Computed values

PET-MAD-S 1.6 (machine-learned potential) gives Ga2AlAs2Sb (space group #156) a bulk elastic modulus of 60 GPa.
GGA-PBEsol gives ordered Ge0.25Si0.75 (space group #25) a directionally averaged hole effective mass (harmonic mean) of 0.183 m₀.
DFT-LDA gives 2H-tungsten diselenide (space group #194) (+2% biaxial strain in the (0001) plane, other dimensions held) a theoretical min. direct gap of 1.331 eV. Experimentally, unstrained WSe2 (P63/mmc) has a smallest direct gap of 1.62 eV (spectroscopic ellipsometry).
r²SCAN+D3(BJ) predicts that Ga6PAs5 (space group #8) has an electron effective mass of 0.05 m₀.
GGA-PBE predicts that SrAg4SnO4 (space group #5) (remark: doubtful) has an electron effective mass of 1.25 m₀.
r²SCAN gives aluminum orthoborate (space group #167) (on the lattice of GaBO3) a ⟨dNN⟩ of 1.515 Å and an average distance from the Al site to its 6 nearest neighbors of 1.988 Å.
GGA-PBE gives ordered Ga0.25Al0.75As (space group #38) (+2.4% biaxial strain in the (100) plane) (remark: without LO-TO splitting) a highest-frequency Γ mode without LO–TO splitting of 359 cm^-1.
GGA-PBE gives kesterite-type CZTSe (+2.25% shear strain between [110] and [001]) a ⟨dNN⟩ of 2.465 Å, a shortest Se–neighbor distance in the first coordination shell of 2.432 Å and a longest Se bond length in the first coordination shell of 2.634 Å.
PET-OMat-S (machine-learned potential) predicts that GeSi14C (space group #156) (+0.8% uniaxial strain along [11-20]) has a strain energy of 0.473 meV/atom and a uniaxial stress σ (positive in tension) of 1.049 GPa.
EAM (force field) gives platinum dialuminide (space group #139) (-1% biaxial strain in the (001) plane) an average volume per atom of 16 Å3/atom. Measurements on unstrained PtAl2 (Fm-3m) find a volume of 17.20 Å³/atom (diffraction).
PBE+U predicts that TlPbCr2F9 (space group C2/c) has a net magnetization of 0.0 Bohr magnetons per atom.
GGA-PBE gives KVSe2 (space group R3m) an average volume per atom of 25 Å3/atom.